Simulation summary

formula	symmetry	case	theory	remark	ω_max(Γ) [cm^-1]	measured
CdZn4MgSe6	C2	-	MACE-MPA-0 (machine-learned potential)	without LO-TO splitting	271	-
Cu2O	R-3m	uniaxial [1-100] strain of +2.4%, laterally clamped	PET-OMAD-S (machine-learned potential)	doubtful: it relaxed to a cell whose proportions differ from the given one's by over 8%; without LO-TO splitting	668	unstrained Cu2O (cuprite, Pn-3m): highest zone-centre phonon = 605 cm⁻¹ (single crystal, infrared reflectance with Kramers-Kronig transformation)
AcCl3	P63/m	-	PBEsol	without LO-TO splitting	240	-
AuI	P6_3mc	-	LDA	without LO-TO splitting	137	-
Ta2O5	Cmmm	+2% biaxial (100) strain at constant perpendicular cell length	PBE	without LO-TO splitting	780	-
TiHfO4	I-4m2	(001)-plane biaxial strain: +1.5%	PBE	without LO-TO splitting	626	-
AgMo	Cmmm	(100)-plane biaxial strain: +2%	MACE-MPA-0 (machine-learned potential)	without LO-TO splitting	164	-
LaFeSi	P4/nmm	+1% uniaxial strain along [110], other dimensions held	PBEsol	without LO-TO splitting	383	-
CuPt-ordered AlGaAs2	R3m	-	PBEsol	without LO-TO splitting	358	-
NbP	I4_1md	2.5 GPa	PBEsol	without LO-TO splitting	397	NbP (non-centrosymmetric body-centred tetragonal (NbAs type), I41md) at ambient pressure: highest zone-centre phonon = 389.2 cm⁻¹ (single crystal, 300 K, polarized micro-Raman)
CoIrSi2	Pmn2_1	-	SevenNet-0 (machine-learned potential)	without LO-TO splitting	383	-
rock salt LiCl	Fm-3m	+3% biaxial (111) strain at constant perpendicular cell length	LDA	without LO-TO splitting	189	LiCl (Fm-3m): highest zone-centre phonon = 201 cm⁻¹ (film, far-infrared transmission)
Zn7S4Se3	R3m	ordered R3m structure with 29% unlike-atom pairs	PET-MAD-S 1.6 (machine-learned potential)	without LO-TO splitting	334	-
SiSn	Pmma	-1% uniaxial strain along [010]	GFN1-xTB (tight binding)	without LO-TO splitting	461	-
Ga2SeS	-	free-standing 2D crystal	PBEsol	without LO-TO splitting	338	-
ZnCl2	-	free-standing 2D crystal, both in-plane lattice constants changed by -2%	PET-MAD-S 1.6 (machine-learned potential)	without LO-TO splitting	279	-
BiBaS2F	P4/nmm	with the lattice vectors of SrBiS2F	PBE+D3(BJ)	without LO-TO splitting	388	-
GaSc3Y2N6	C2/m	-	PET-OMAD-S+D3(BJ) (machine-learned potential)	without LO-TO splitting	638	-
In3Ga2AlP6	P3m1	-	PET-OMat-S+D3(BJ) (machine-learned potential)	without LO-TO splitting	439	-
ZrAl2SrO6	P4/mmm	-	MACE-MPA-0+D3(BJ) (machine-learned potential)	without LO-TO splitting	844	-
TaCu3As2I2	Cmm2	6 GPa	PBEsol	without LO-TO splitting	284	-
w-BN	P6_3mc	uniaxially strained by +3% along [11-20]	PBEsol	without LO-TO splitting	1104	unstrained BN (hexagonal, AA' stacking, P63/mmc): highest zone-centre phonon = 1367 cm⁻¹ (infrared spectroscopy)
Ge2Si	Imm2	-	LDA	without LO-TO splitting	411	-
Zn3Au	R-3m	-	PBE	without LO-TO splitting	205	-
MgCuBiBr	P4/mmm	-	LDA	without LO-TO splitting	231	-
AlBNP	P-6m2	-	LDA	without LO-TO splitting	1054	-
Ga2AlP3	Cc	-	PET-OMAD-S (machine-learned potential)	without LO-TO splitting	428	-
SnO2	P6_222	-	rigid-ion Morse (force field)	without LO-TO splitting	902	SnO2 (rutile, P42/mnm): highest zone-centre phonon = 782 cm⁻¹ (single crystal, B2g)
InSc3O6	Pc	-	SevenNet-0+D3(BJ) (machine-learned potential)	without LO-TO splitting	621	-
GaInSb2	P3m1	(0001)-plane biaxial strain: -1%	PBEsol	without LO-TO splitting	207	-
AlNiTiCo	Pmmm	-	PET-OMat-S (machine-learned potential)	without LO-TO splitting	338	-
AlTlSSe	R3m	+2.25% biaxial (0001) strain at constant perpendicular cell length	PET-OMat-S (machine-learned potential)	without LO-TO splitting	331	-